Nb2C (space group #164)
functional: GGA-PBEsol
lattice parameter a: 3.110 angstrom
unit-cell parameter c: 4.948 angstrom
ρ_calc: 7.926 g/cc
average nearest-neighbour interatomic distance: 2.181 angstrom
mean nearest-neighbour (NN) distance of niobium for a coordination number of 3: 2.181 angstrom
experimental value: a = 3.122, c = 4.964 Å (Mo2C type), density = 7.85 g/cm³ (Mo2C type, x-ray)

Bi2Al4O9 (space group #55), S-for-O substitution (S_O) (site 2 of 4), 1/18 substitution
functional: r²SCAN
lattice parameter a: 7.642 angstrom
cell parameter along the b axis: 8.467 angstrom
unit-cell parameter c: 5.764 angstrom
mean distance between the dopant and its 2 nearest neighbours: 2.309 angstrom
relative change in volume per atom: 4.136 %

A15 Mo3Pt (space group #223), Ga-for-Mo substitution (Ga_Mo), 1/24 substitution
functional: r²SCAN
lattice parameter a: 4.984 angstrom
mean distance between the dopant and its 14 nearest neighbours: 2.896 angstrom
relative change in volume per atom: -0.057 %

Co3Cu (space group P3m1), Zn substituting for Cu (site 3 of 3), 11.1% Zn
functional: GGA-PBEsol
lattice parameter a: 2.465 angstrom
unit-cell parameter c: 24.28 angstrom
mean distance between the dopant and its 12 nearest neighbours: 2.507 angstrom
relative change in volume per atom: 0.421 %

Hf2AsP (space group #166), W-for-Hf substitution (W_Hf), 1/32 substitution
functional: r²SCAN
lattice parameter a: 3.741 angstrom
unit-cell parameter c: 18.50 angstrom
mean distance between the dopant and its 6 nearest neighbours: 2.637 angstrom
relative change in volume per atom: -0.430 %

Sn5S8Se2 (space group #164), As-for-S substitution (As_S) (site 3 of 4), 1/24 substitution
functional: r²SCAN+D3(BJ)
lattice parameter a: 3.713 angstrom
unit-cell parameter c: 29.70 angstrom
mean distance between the dopant and its 3 nearest neighbours: 2.657 angstrom
relative change in volume per atom: -0.038 %

MoMnCo2 (space group P4/mmm)
functional: GGA-PBEsol
lattice parameter a: 3.554 angstrom
unit-cell parameter c: 3.591 angstrom

AgCu2PS4 (space group Pmn21)
functional: GGA-PBEsol
lattice parameter a: 7.515 angstrom
cell parameter along the b axis: 6.232 angstrom
unit-cell parameter c: 6.120 angstrom
experimental value: a = 7.632, b = 6.292, c = 6.176 Å (single crystal, 293 K, single-crystal X-ray diffraction, on the paper's own axes)